First-principles data

trigonal GaBNP (P3m1), at 10 gigapascals by WC (remark: without LO-TO splitting) => maximum zone-center phonon frequency (no LO-TO splitting) 960 cm-1
rhombohedral Si3C (R3m) by Tersoff (force field) (remark: without LO-TO splitting) => maximum zone-center phonon frequency (no LO-TO splitting) 881 cm-1
orthorhombic YScBN3 (Imm2) by MACE-MPA-0 (machine-learned potential) (remark: without LO-TO splitting) => maximum zone-center phonon frequency (no LO-TO splitting) 692 cm-1
cubic Li3In (Fm-3m) by PBEsol (remark: without LO-TO splitting) => maximum zone-center phonon frequency (no LO-TO splitting) 360 cm-1
tetragonal ordered Hg0.5Zn0.5Te (P-4m2) by PBEsol (remark: without LO-TO splitting) => maximum zone-center phonon frequency (no LO-TO splitting) 173 cm-1
cubic NiCu2 (Fm-3m) by r²SCAN (remark: without LO-TO splitting) => maximum zone-center phonon frequency (no LO-TO splitting) 266 cm-1
rhombohedral RuCo2Ni2Si10 (R-3m) by SevenNet-0 (machine-learned potential) (remark: without LO-TO splitting) => maximum zone-center phonon frequency (no LO-TO splitting) 376 cm-1
hexagonal BN (P-6m2), ε_biax = -1% in the (0001) plane by r2SCAN+rVV10 (remark: without LO-TO splitting) => maximum zone-center phonon frequency (no LO-TO splitting) 1423 cm-1 [observed: unstrained BN (hexagonal, AA' stacking, P63/mmc): highest zone-centre phonon = 1366 cm⁻¹ (Raman spectroscopy)]
tetrataenite (FeNi), under biaxial strain of +2% in the (001) plane, other dimensions fixed by PBEsol (remark: without LO-TO splitting) => maximum zone-center phonon frequency (no LO-TO splitting) 281 cm-1
alpha-SnSe (Pnma), -1.6% biaxial strain in the (100) plane by rev-vdW-DF2 (remark: without LO-TO splitting) => maximum zone-center phonon frequency (no LO-TO splitting) 175 cm-1
MgCoO2 (P3m1) by PBE (remark: not the ground state; without LO-TO splitting) => maximum zone-center phonon frequency (no LO-TO splitting) 527 cm-1
HfZrIr6B (P4mm) by SevenNet-0 (machine-learned potential) (remark: without LO-TO splitting) => maximum zone-center phonon frequency (no LO-TO splitting) 427 cm-1
2H-SiC by Vashishta (force field) (remark: without LO-TO splitting) => maximum zone-center phonon frequency (no LO-TO splitting) 1009 cm-1 [observed: SiC (3-layer polytype, F-43m): highest zone-centre phonon = 795 cm⁻¹ (Raman)]
cubic AgWO3 (Pm-3m) by PBE (remark: without LO-TO splitting) => maximum zone-center phonon frequency (no LO-TO splitting) 596 cm-1
AlAg (R-3m), on the lattice of AlCu by SevenNet-0 (machine-learned potential) (remark: without LO-TO splitting) => maximum zone-center phonon frequency (no LO-TO splitting) 437 cm-1
tetragonal ordered Ge0.25Si0.75 (P-4m2), ε_biax = +1.2% in the (100) plane by PBE (remark: without LO-TO splitting) => maximum zone-center phonon frequency (no LO-TO splitting) 472 cm-1 [observed: Ge0.25Si0.75 (diamond-type random alloy, Fd-3m): highest zone-centre phonon = 502 cm⁻¹ (film, 300 K, Raman scattering)]